Computed values

According to SevenNet-0 (machine-learned potential), ScGeO (P4/nmm) (remark: doubtful: it relaxed to a cell whose proportions differ from the given one's by over 8%) has a volume of 13.1 Å³ per atom. Experimentally, unstrained Cr3Si (Pm-3n) has a volume of 11.81 Å³/atom (diffraction). According to DFT (PBEsol), Cr3Si (Pm-3n) (-1.2% biaxial strain in the (001) plane) has a volume of 10.9 Å³ per atom. At the rSCAN level, TaVCN (P-3m1) shows a volume of 10.1 Å³ per atom. In experiments on unstrained MgAl2O4 (Fd-3m), the volume is 9.45 Å³/atom (diffraction). According to rigid-ion Morse (force field), MgAl2O4 spinel (Fd-3m) (-3% biaxial strain in the (110) plane) has a volume of 9.1 Å³ per atom. According to PBE0-1/3, Rb3KS2 (P-4m2) has a volume of 37.8 Å³ per atom. According to hybrid DFT (HSE06), CaCo2O6 (P-31m) (+0.75% uniaxial strain along [11-20]) (remark: doubtful: the cells may be in different spin or electronic states, so their differences needn't come from the stated change) has a volume of 11.3 Å³ per atom. According to SCAN+rVV10, CoIr3Sb4Te4 (R3) has a volume of 21.1 Å³ per atom. According to DFT (LDA), Hf2ZrCuN (P4/mmm) has a volume of 16.0 Å³ per atom. According to DFT (LDA), InGa3As3Sb (P3m1) has a volume of 24.9 Å³ per atom. According to SevenNet-0 (machine-learned potential), Ga5P2As3 (C2) has a volume of 22.5 Å³ per atom. According to DFT (r2SCAN), TaPd4 (I4/m) has a volume of 15.2 Å³ per atom. According to PET-OMat-S (machine-learned potential), ScAgCr2O8 (I-4m2) (external pressure of 5 GPa) has a volume of 12.2 Å³ per atom.